sodium thallium calcium iodide (Na3Tl3CaI8) (space group R-3m) by r2SCAN+rVV10 => EFG Vzz (Ca) 0.188 ×10²¹ V/m², asymmetry parameter of the electric field gradient at Ca 0.00, Ca NQCC (absolute value) 0.186 MHz, frequency of the uppermost Ca NQR line 0.040 MHz
LiFeBO3 (space group P1) by r2SCAN+U => enthalpy of formation -2.2 eV per atom
cesium aluminum tin fluoride (CsAlSnF6) (space group Cm) by r2SCAN => conduction-band density-of-states effective mass 0.97 m_e, effective density of states in the conduction band at 300 K 2.4e+19 cm⁻³, energy offset of the second conduction band from the first 1.73 eV, hole effective mass 2.4 m_e, density of states effective mass of holes 6.7 m_e, NV (300 K) 4.4e+20 cm⁻³
lithium barium cerium selenide (Li2Ba2CeSe5) (space group C2/m) by r2SCAN+rVV10 => ΔE(VB1–VB2) 0.02 eV
Co4Ni intermetallic (space group I4/m) by r2SCAN => net magnetization 1.6 μB per atom
I7Nb3Te (space group P3m1) by r2SCAN+rVV10 => modulus of elasticity in shear 17.9 GPa, E 44.4 GPa, negative ratio of transverse to axial strain 0.24, calculated density 6.07 g/cm^3, hydrostatic bulk modulus 24.2 GPa, Ranganathan–Ostoja-Starzewski anisotropy index 2.8
titanium cobalt rhodium germanide (TiCoRhGe) (space group F-43m) by r2SCAN => Ti 3d partial density of states at the Fermi level per eV per Ti atom 0.26, Co 3d partial density of states at the Fermi level per eV per Co atom 0.059, Rh 4d partial density of states at the Fermi level per eV per Rh atom 0.11, Ge 4s partial density of states at the Fermi level per eV per Ge atom 0.003, Ge 4p partial density of states at the Fermi level per eV per Ge atom 0.041
BaNiGa3 intermetallic (space group I4mm) by r2SCAN => EFG Vzz (Ba) 5.02 ×10²¹ V/m², asymmetry parameter of the electric field gradient at Ba 0.00, Ba NQCC (absolute value) 28.6 MHz, frequency of the uppermost Ba NQR line 14.3 MHz, EFG Vzz (Ni) -0.60 ×10²¹ V/m², asymmetry parameter of the electric field gradient at Ni 0.00
Ba2Mg6AgAl intermetallic (space group R-3m) by r2SCAN => DOS(EF) 0.46 per eV per atom
MgCu2Ga intermetallic (space group P6_3/mmc) by r2SCAN => C_abs/V of a small sphere in water (400–700 nm) 18 μm²/μm³, C_abs/V of a small sphere in water (700–1350 nm) 4.9 μm²/μm³
TiPdZn intermetallic (space group P-3m1) by r2SCAN => worst-axis ρ0λ 25.8 ×10⁻¹⁶ Ω m²
C16H14ClNO4 (space group P-1) by r2SCAN+rVV10 => mh* at 29° from [011] 8.7 m_e, mh* at 17° from [11−1] 19 m_e
KO6Se2Y (space group Pnma) by r2SCAN => average volume per atom 17 Å³/atom [measured: volume = 16.55 Å³/atom (298 K, diffraction)]
Sc3FeZn2 (space group P4/mmm) by r2SCAN => Drude plasma frequency 4.35 eV, root mean square (RMS) electron velocity on the Fermi surface 3.84 ×10⁵ m/s, ρλ 11.3 ×10⁻¹⁶ Ω m², smallest principal plasma frequency 3.40 eV, maximum plasma frequency 4.75 eV, product of resistivity and electron mean free path along the most favourable axis 9.43 ×10⁻¹⁶ Ω m²
CuIn2S3Cl (space group R-3m) by r2SCAN => dNN(Cu–S) 2.26 Å, dNN(In–S) 2.57 Å, dNN(In–Cl) 2.72 Å
InLiMgMo3O12 (space group P-1) by r2SCAN shifted to the HSE06 gap => static index of refraction (electronic only) 1.91, high-frequency dielectric constant 3.63, 589 nm refractive index 1.95, zero-frequency electronic birefringence Δn(0) 0.029, double refraction for 589 nm light 0.031, Abbe no. 29
Sc3Pt4In (space group R-3m) by r2SCAN => DOS(EF) 0.49 per eV per atom
C16H10Br12 (space group P-1) by r2SCAN+rVV10 => K0 12 GPa
Sc2TiNi3 intermetallic (space group Immm) by r2SCAN => imaginary part of the interband dielectric function at 3 eV 18, imaginary part of the interband dielectric function at 5 eV 7.5
CaMgAgZn2 intermetallic (space group Imm2) by r2SCAN => average Bader charge of Ca 1.40 e, average Bader charge of Mg 1.44 e, average Bader charge of Ag -1.32 e, average Bader charge of Zn -0.76 e
W2Co3Rh3 intermetallic (space group P-6m2) by r2SCAN => K0 265 GPa
Bi6MgO7(PO4)2 (space group C2) by r2SCAN => average QTAIM atomic volume of Bi 19.2 Å³, average QTAIM atomic volume of Mg 4.9 Å³, average QTAIM atomic volume of P 2.9 Å³, average QTAIM atomic volume of O 14.7 Å³
lead palladium oxide (PbPdO2) (space group Imma) by r2SCAN => ratio of bulk to shear moduli (K/G) 4.44, longitudinal wave speed cL 3.64 km/s, transverse speed of sound 1.52 km/s, average acoustic velocity 1.71 km/s, Debye temperature (ΘD) 206 K, κL,min 0.60 W/m·K
Y3Pt3In2Sn intermetallic (space group Amm2) by r2SCAN => 5p-projected electron count per In site in the occupied bands 2.3, occupied In 5p band center relative to the Fermi level -2.70 eV, 5s-projected electron count per Sn site in the occupied bands 1.3, occupied Sn 5s band center relative to the Fermi level -7.95 eV, 5p-projected electron count per Sn site in the occupied bands 2.9, occupied Sn 5p band center relative to the Fermi level -3.12 eV
GeS2Se2Sr2 (space group Ama2) by r2SCAN+rVV10 shifted to the HSE06 gap => refractive index n along [100] at λ = 589 nm 2.44, refractive index nb at 589 nm 2.33, refractive index for 589 nm light polarised parallel to the c-axis 2.44
barium manganese indium telluride (Ba2MnInTe5) (space group Cmc2_1) by r2SCAN+rVV10 => 5p-projected electron count per In site in the occupied bands 1.8, 5s-projected electron count per Te site in the occupied bands 1.8, occupied Te 5s band center relative to the Fermi level -10.38 eV, 5p-projected electron count per Te site in the occupied bands 4.9, occupied Te 5p band center relative to the Fermi level -1.86 eV
La4Ir intermetallic (space group Cmce) by r2SCAN => computed energy gap including spin-orbit interaction 0.00 eV
potassium lithium plutonium bromide (KLiPuBr5) (space group C2/c) by r2SCAN+U => average volume per atom 36 Å³/atom
Sr3CoPtO6 (space group C2/c) by r2SCAN+U => NV (300 K) 1e+20 cm⁻³, splitting between the top valence band and the next same-spin band 0.09 eV, splitting between the highest spin-up and highest spin-down valence states 0.21 eV
AsClCu2O4 (space group P2_1/m) by r2SCAN+U => average QTAIM atomic volume of Cu 9.7 Å³, average QTAIM atomic volume of As 7.7 Å³, average QTAIM atomic volume of O 14.7 Å³, average QTAIM atomic volume of Cl 25.2 Å³
europium cobalt arsenide (EuCoAs2) (space group Cmcm) by r2SCAN => average QTAIM atomic volume of Eu 18.8 Å³, average QTAIM atomic volume of Co 12.8 Å³, average QTAIM atomic volume of As 21.9 Å³
HfPd12Sn3 intermetallic (space group P4/mmm) by r2SCAN => K0 172 GPa